Computed values

GaScGeSiO₇ (space group P1, No. 1), -3% biaxial strain in the (001) plane
functional: r2SCAN meta-GGA
a: 4.662 Å
lattice parameter b: 5.025 Å
cell length c: 5.389 Å
mass per unit volume: 4.543 g cm⁻³
mean nearest-neighbour (NN) spacing: 1.723 Å
minimum distance from Ga to its nearest neighbors: 1.872 Å

Nb₅Hf₃C₂N₆ (space group Amm2, No. 38), +2% biaxial strain in the (001) plane
functional: r2SCAN meta-GGA
a: 4.513 Å
lattice parameter b: 6.545 Å
cell length c: 12.48 Å
mass per unit volume: 9.982 g cm⁻³
mean nearest-neighbour (NN) spacing: 2.207 Å
minimum distance from N to its nearest neighbors: 2.186 Å

MnK₂Si₂O₆ (space group C222₁, No. 20)
functional: PBE+U
a: 6.481 Å
lattice parameter b: 9.962 Å
cell length c: 10.65 Å

tetragonal YC₂
functional: DFT (PBE)
a: 3.677 Å
cell length c: 6.191 Å
mass per unit volume: 4.479 g cm⁻³
mean nearest-neighbour (NN) spacing: 1.683 Å
minimum distance from C to its nearest neighbors: 1.302 Å
longest C–neighbour distance in the first coordination sphere: 1.302 Å
experiment: a = 3.664, c = 6.169 Å (CaC2 type, 297 K, neutron diffraction), density = 4.58 g/cm³ (X-ray density)

monoclinic NbAlO₄, +0.5% uniaxial strain along [100]
functional: DFT (PBE)
a: 12.31 Å
lattice parameter b: 3.783 Å
cell length c: 6.532 Å
mass per unit volume: 4.221 g cm⁻³
mean nearest-neighbour (NN) spacing: 1.871 Å
minimum distance from Al to its nearest neighbors: 1.867 Å
experiment: NbAlO4 (C2/m): a = 12.156, b = 3.735, c = 6.489 Å (X-ray powder diffraction, on the paper's own axes)

Ni₂Dy₃Li₂ (space group Pbcm, No. 57)
functional: DFT (PBE)
a: 5.470 Å
lattice parameter b: 7.175 Å
cell length c: 14.49 Å

Ga₃Co₁₄Tb₂ (space group R3m, No. 160)
functional: DFT (PBE)
a: 8.383 Å
cell length c: 12.29 Å

NiPtO4, sheet
functional: DFT (PBEsol)
a: 2.961 Å
lattice parameter b: 5.116 Å
mean nearest-neighbour (NN) spacing: 1.908 Å
thickness between the outermost atoms: 1.914 Å
minimum distance from O to its nearest neighbors: 1.877 Å
longest O–neighbour distance in the first coordination sphere: 2.003 Å